alpha-Mg₃Sb₂
functional: r2SCAN, corrected for spin-orbit coupling
theoretical smallest direct gap: 1.70 eV

CsTa₃O₆(SeO₃)₂ (space group P3̄m1, no. 164), geometry: r2SCAN
functional: r2SCANh
theoretical smallest direct gap: 3.99 eV

CsBiGeS4 (space group P21/c), on the r2SCAN+rVV10 structure
functional: HSE06 with spin-orbit coupling
theoretical smallest direct gap: 2.36 eV

livingstonite (HgSb₄S₈)
functional: HSE06, corrected for spin-orbit coupling
theoretical smallest direct gap: 2.47 eV

K₂Hg₃Sn₂S₈ (space group Aea2, no. 41), using the r2SCAN-rVV10 relaxed structure
functional: evGW0
theoretical smallest direct gap: 3.41 eV

Na2CdSnS4 (space group C2), on the r2SCAN+rVV10 structure
functional: QSGW with the vertex
theoretical smallest direct gap: 3.78 eV

PtSe2 (space group P-3m1), on the r2SCAN structure
functional: DD-RSH-CAM with spin-orbit coupling
theoretical smallest direct gap: 1.18 eV

beta-Ga₂O₃, geometry: r2SCAN
functional: HSE06 with spin-orbit coupling
theoretical smallest direct gap: 4.20 eV
measured: smallest direct gap = 4.9 eV (β, ARPES)

CrCl₂ (space group Pnnm, no. 58)
functional: r2SCAN-L
theoretical smallest direct gap: 1.43 eV

P₂Se₅ (space group P2₁/c, no. 14), using the r2SCAN-rVV10 relaxed structure
functional: r2SCANh
theoretical smallest direct gap: 1.93 eV

rock-salt RbI (space group Fm-3m)
functional: vdW-DF2
theoretical smallest direct gap: 3.41 eV
measured: band gap = 6.24 eV (from Wannier series limit, n=1 and 2 lines, optical exciton series)

ZrSe₃ (space group P2₁/m, no. 11)
functional: optB88-vdW
theoretical smallest direct gap: 0.52 eV

Be₂SiO₄ (space group R3̄, no. 148)
functional: HSEsol
theoretical smallest direct gap: 7.94 eV
measured: band gap = 8.5 eV (single crystal, 300 K, estimate from VUV reflection and luminescence excitation spectra)

SiI₄ (space group Pa3̄, no. 205)
functional: PBE+D3
theoretical smallest direct gap: 2.60 eV

orthorhombic CaZrO₃
functional: r2SCANh
theoretical smallest direct gap: 5.47 eV

triclinic CuWO₄ (space group P1̄, no. 2), geometry: r2SCAN
functional: PBE0
theoretical smallest direct gap: 4.36 eV